According to r2SCAN meta-GGA, the V-Cu compound VCu [P2_1/m] has a logarithmic derivative of the magnetic moment with respect to volume of 2.39 and a bulk modulus B of 150 GPa. At the r2SCAN meta-GGA level, the Ta-Cr compound Ta5Cr [C2/m] shows a logarithmic derivative of the magnetic moment with respect to volume of 18.3 and a bulk modulus B of 199 GPa. At the r2SCAN meta-GGA level, the calcium nitride Ca8N5 [F-43m] shows a logarithmic derivative of the magnetic moment with respect to volume of 0.26 and a bulk modulus B of 57.7 GPa. According to r2SCAN meta-GGA, L21 Co2TaGa has a logarithmic derivative of the magnetic moment with respect to volume of 1.09 and a bulk modulus B of 218 GPa. In experiments on Sc (P63/mmc), the bulk modulus is 56.7 GPa (298 K). According to r2SCAN meta-GGA, alpha-Sc has a logarithmic derivative of the magnetic moment with respect to volume of -0.06 and a bulk modulus B of 57.1 GPa. At the r2SCAN meta-GGA level, the calcium bismuth rhodium oxide CaBiRhO6 [P-31c] shows a logarithmic derivative of the magnetic moment with respect to volume of 0.35 and a bulk modulus B of 86.6 GPa. At the r2SCAN meta-GGA level, the La-Y-Sn compound LaYSn [I4/mmm] shows a logarithmic derivative of the magnetic moment with respect to volume of 0.49 and a bulk modulus B of 53.2 GPa. According to r2SCAN+rVV10, AlTa4Te4Se4 [F-43m] has a logarithmic derivative of the magnetic moment with respect to volume of 2.77 and a bulk modulus B of 66.7 GPa. At the r2SCAN meta-GGA level, the W-Mn compound W8Mn [I4/mmm] shows a logarithmic derivative of the magnetic moment with respect to volume of 2.41 and a bulk modulus B of 284 GPa. According to r2SCAN+U, the iron titanium oxide FeTiO4 [I-4m2] has a logarithmic derivative of the magnetic moment with respect to volume of 0.31 and a bulk modulus B of 161 GPa. According to r2SCAN meta-GGA, the Fe-Ir compound FeIr5 [P4/mmm] has a logarithmic derivative of the magnetic moment with respect to volume of 1.23 and a bulk modulus B of 323 GPa. According to r2SCAN meta-GGA, the Zr-Cu compound Zr5Cu3 [P4/mmm] has a logarithmic derivative of the magnetic moment with respect to volume of 1.72 and a bulk modulus B of 115 GPa. At the r2SCAN meta-GGA level, the Mo-Cr compound MoCr5 [Cmmm] shows a logarithmic derivative of the magnetic moment with respect to volume of 2.06 and a bulk modulus B of 126 GPa. At the r2SCAN+rVV10 level, the iron niobium sulfide FeNb2S4 [P-3m1] shows a logarithmic derivative of the magnetic moment with respect to volume of 0.07 and a bulk modulus B of 65.3 GPa. At the r2SCAN meta-GGA level, the Ti-Cu-Sn compound TiCu4Sn [F-43m] shows a logarithmic derivative of the magnetic moment with respect to volume of 0.22 and a bulk modulus B of 131 GPa. At the r2SCAN meta-GGA level, CuMgCr4Se8 [F-43m] shows a logarithmic derivative of the magnetic moment with respect to volume of 0.54 and a bulk modulus B of 74.4 GPa. According to r2SCAN meta-GGA, TmCoGe [Pnma] (remark: 4f moments left out) has a logarithmic derivative of the magnetic moment with respect to volume of 2.85 and a bulk modulus B of 103 GPa. According to r2SCAN meta-GGA, the ruthenium iridium oxide Ru2IrO6 [P321] has a logarithmic derivative of the magnetic moment with respect to volume of 2.63 and a bulk modulus B of 242 GPa. According to r2SCAN meta-GGA, the Ba-In compound Ba5In2 [Ibam] has a logarithmic derivative of the magnetic moment with respect to volume of 5.20 and a bulk modulus B of 15.7 GPa. According to r2SCAN meta-GGA, the Dy-Fe-Al compound Dy2Fe14Al3 [R-3m] (remark: 4f moments left out) has a logarithmic derivative of the magnetic moment with respect to volume of 0.73 and a bulk modulus B of 110 GPa. According to r2SCAN meta-GGA, the magnesium cobalt nitride Mg2CoN2 [C2/m] has a logarithmic derivative of the magnetic moment with respect to volume of 0.15 and a bulk modulus B of 92.0 GPa. According to r2SCAN+U, the magnesium iron oxide Mg10FeO11 [P-1] has a logarithmic derivative of the magnetic moment with respect to volume of 0.00 and a bulk modulus B of 168 GPa. According to r2SCAN meta-GGA, the Ti-Rh-Pt compound Ti3Rh2Pt [Cmmm] has a logarithmic derivative of the magnetic moment with respect to volume of 1.18 and a bulk modulus B of 205 GPa. Measurements on EuTiO3 (Pm-3m) find a bulk modulus of 180.9 GPa (cubic perovskite, powder, 300 K, high-pressure x-ray diffraction). According to r2SCAN meta-GGA, the europium titanium oxide EuTiO3 [Pm-3m] has a logarithmic derivative of the magnetic moment with respect to volume of 0.02 and a bulk modulus B of 195 GPa.